DFT results

According to PBE+D3(BJ), Bi<sub>2</sub>Te<sub>2</sub>Se [R3m] (uniaxial strain ε = -1.6% along [1-100]) has a cell parameter a of 4.262 angstrom, a unit-cell edge length c of 29.71 angstrom, a density of 7.936 g/cm^3, an average nearest-neighbor distance of 3.012 angstrom, a smallest first-neighbour distance of bismuth of 2.892 angstrom and a maximum first-shell bond length around bismuth of 3.261 angstrom. Experiment gives unstrained Bi2Te2Se (kawazulite, R-3m) a density of 8.08 g/cm³ (calculated from X-ray cell). At the WC level, double perovskite La<sub>2</sub>CrFeO<sub>6</sub> [R-3] (uniaxial strain ε = -3% along [0001]) (remark: not the ground state) shows a density of states within about 0.2 eV of the Fermi energy of 0.590 states/eV per atom, a DOS spin polarization near E<sub>F</sub> of 15.18 % and a maximum local spin moment of 3.637 μ_B. According to vdW-DF-cx, RuIr<sub>2</sub>NbO<sub>8</sub> [Cmm2] (remark: doubtful: it includes the strain energy of another functional's geometry) has a formation energy from the elements of -1.5 eV atom⁻¹. According to PBE+D3(BJ), In<sub>3</sub>GaSe<sub>4</sub> [P3m1] (+1% (0001) biaxial strain) has a computed E<sub>g</sub> (direct) of 0.186 eV. According to PET-OMAD-S (machine-learned potential), delta-MoN [P63mc] (+0.75% biaxial strain in the (0001) plane) has a volume of 10 A^3/atom. In the lab, unstrained MoN (P63mc) shows a volume of 10.01 Å³/atom (diffraction). According to DFT-LDA, SrSi<sub>2</sub> (strontium disilicide) [R-3m] has a volume of 23 A^3/atom. As measured, SrSi2 (P4132) has a volume of 23.26 Å³/atom (diffraction). At the HSEsol level, CuMnRh2F12 [P-1] (remark: not the ground state) shows a maximum local spin moment of 2.860 μ_B. According to r2SCAN meta-GGA, Ba<sub>2</sub>Cu<sub>3</sub>As<sub>2</sub>O<sub>2</sub> [I4/mmm] (remark: doubtful) has a density of states within about 0.2 eV of the Fermi energy of 0.450 states/eV per atom. At the DFT (PBEsol) level, Sr<sub>2</sub>SnTiO<sub>6</sub> [Pmm2] (remark: doubtful) shows a hole eff. mass (directional harmonic avg.) of 1.108 m₀. At the DFT (PBE) level, IrRuCo<sub>2</sub> [P4/mmm] (using the TaRuCo<sub>2</sub> cell parameters) shows an unscreened plasma frequency along c of 6.717 eV, a ρ<sub>0λ</sub> averaged over transport directions of 5.016 10⁻¹⁶ Ω m², a bulk resistivity × MFP, basal plane of 5.015 10⁻¹⁶ Ω m² and a c-axis resistivity scaling figure of merit (ρ<sub>0λ</sub>) of 5.019 10⁻¹⁶ Ω m². According to DFT (PBEsol), GePb<sub>5</sub>C<sub>2</sub> [R3m] has a density of 9.485 g/cm^3, an average nearest-neighbor distance of 2.481 angstrom, a cell parameter a of 3.674 angstrom, a unit-cell edge length c of 50.90 angstrom and a d<sub>avg</sub> (Pb site to first-shell neighbours) of 2.899 angstrom. According to r2SCAN meta-GGA, Ga<sub>2</sub>AlN<sub>3</sub> [Imm2] (uniaxial ε_[010] = +2%, ε<sub>⊥</sub> = 0) has a hole eff. mass (directional harmonic avg.) of 0.523 m₀, an elastic strain energy of 5.285 meV/atom and a σ (uniaxial, tension positive) of 7.540 GPa.